Calculated properties

BEEF-vdW predicts that CaHfIrAl (#216) (remark: doubtful) has a hole effective mass (harmonic mean over directions) of 0.698 m_0.
PBEsol predicts that FeGaSn (F-43m) (remark: not the ground state; doubtful) has an E$_f$ of 0.1 eV atom⁻¹.
GAM predicts that CaCu2In (P4/mmm) has a C13 of 38.44 GPa, a C33 of 64.05 GPa, a C44 of 37.84 GPa, a Poisson's ratio (Voigt–Reuss–Hill average) of 0.253, a longitudinal wave speed c$_L$ in a polycrystal of 3.924 km/s and a transverse acoustic velocity v$_T$ in polycrystalline form of 2.258 km/s.
r²SCAN gives Cs$_3$KAu$_2$As$_2$ (#6) a hole effective mass (harmonic mean over directions) of 1.427 m_0 and a frequency of the highest optical mode at Γ in the computed cell of 203.6 cm^-1.
PBEsol predicts that NaAg3ZrSe4 (P-43m) (+2% biaxial strain in the (111) plane, other dimensions held) has a calculated bandgap energy of 1.1 eV.
mBEEF predicts that IrRh (P-6m2) has an average volume per atom of 14 Å3/atom.
HSE06 predicts that Ta$_4$InGeN$_2$ (#187) (remark: doubtful: it includes the strain energy of another functional's geometry) has an E$_f$ of -0.5 eV atom⁻¹.
r2SCAN-L predicts that C49 zirconium disilicide has a density of states within about 0.2 eV of the Fermi energy of 0.248 states/eV per atom.
PBEsol gives Y$_4$S$_2$TeSeH$_4$ (#12) a calculated bandgap energy of 1.8 eV.
HSEsol+SOC predicts that niobium monoxide (NbO) (#221) has an average volume per atom of 12 Å3/atom. Measurements on it find a volume of 12.44 Å³/atom (diffraction).
SevenNet-l3i5+D3(BJ) (machine-learned potential) gives Cd2Al2Se5 (P-3m1) a K$_0$ of 40 GPa.
PBEsol predicts that AgRhS$_2$ (#166) has an average volume per atom of 19 Å3/atom.
HSE06 gives Bi4Al3GaO12 (P-1) a minimum optical phonon frequency ω$_{min}$ at the Γ point (imaginary modes negative) of -65.89 cm^-1.
r2SCAN+D3(BJ)-ATM gives KLaO2 (P63/mmc) an average volume per atom of 18 Å3/atom. When KLaO2 (R-3m) is measured, the volume is 18.49 Å³/atom (diffraction).
r²SCAN predicts that Li$_2$MgZnAs$_2$ (#115) has an average volume per atom of 18 Å3/atom.
r2SCANh predicts that InAlPAs (#25) has a calculated bandgap energy of 1.9 eV.
LDA predicts that rock-salt magnesium oxide has an average volume per atom of 9 Å3/atom. Experiment gives it a volume of 9.35 Å³/atom (300 K, diffraction).
RPA@r2SCAN predicts that Nb$_2$CSe$_2$ (#166) has an E$_f$ of -0.9 eV atom⁻¹.
HSE06 predicts that In$_2$GaBSb$_2$As$_2$ (#25) has an E$_f$ of 0.0 eV atom⁻¹.
LDA+U+SOC gives Sc$_3$InO (#221) a calculated bandgap energy of 0.0 eV.
SG4 predicts that Sc3Ir2Tl (P4/mmm) has a density of states within about 0.4 eV of the Fermi energy of 0.486 states/eV per atom.
HSE12s predicts that MgY2SnN4 (I-42m) has an average volume per atom of 16 Å3/atom.
r²SCAN gives KLi$_2$AcAs$_2$ (#12) an average volume per atom of 26 Å3/atom.
PET-OMat-S (machine-learned potential) predicts that ZrSnS$_4$ (#82) has a K$_0$ of 9 GPa.